First-principles data

Compound; Space group; Case; Functional; Remark; Result; experimental value
InAl2PAs2; Cm; neutral Al-on-In antisite, 30-atom host supercell; GGA-PBE; -; "calculated widest gap near the Fermi level 1.369 eV; calculated gap between filled and empty levels 1.369 eV"; -
TiSnGe2O8; Cmmm; neutral Sn-on-Ge antisite, 24-atom host supercell; revPBE; -; "calculated widest gap near the Fermi level 1.980 eV; calculated gap between filled and empty levels 1.980 eV"; -
LaGd3O6; Pm; substitutional P impurity at the O site (site 1 of 6), 1/18 substitution; HSE; -; "calculated widest gap near the Fermi level 2.383 eV; calculated gap between filled and empty levels 1.513 eV; net spin moment of the cell 64 μB; largest spin moment on one atom 6.882 μB"; -
InPS4; I-4; neutral S vacancy, 30-atom cell; HSE; -; "calculated widest gap near the Fermi level 3.050 eV; calculated gap between filled and empty levels 3.050 eV"; undoped InPS4 (I-4): band gap 3.44 eV
AlBAs2; R3m; -; GGA-PBE; -; "calculated widest gap near the Fermi level 0.443 eV; calculated gap between filled and empty levels 0.443 eV"; -
Mg2TiSiO6; R3; Bi substituting for Si, 1 in 4; vdW-DF-C09; -; "calculated widest gap near the Fermi level 1.437 eV; calculated gap between filled and empty levels 0.117 eV"; -
WMoO6; P4/n; substitutional N impurity at the O site (next to 1 Mo), 1/24 substitution; HSE; doubtful: the cells may differ in a second way, such as a distortion that only some of them made, so their differences needn't come from the stated change; "calculated widest gap near the Fermi level 0.481 eV; calculated gap between filled and empty levels 0.469 eV; net spin moment of the cell 1 μB; largest spin moment on one atom 0.445 μB"; -
Ga4Se3S; P3m1; neutral S-on-Se antisite (site 2 of 3), 32-atom host supercell; GLLB-SC; -; "calculated widest gap near the Fermi level 1.749 eV; calculated gap between filled and empty levels 1.749 eV"; -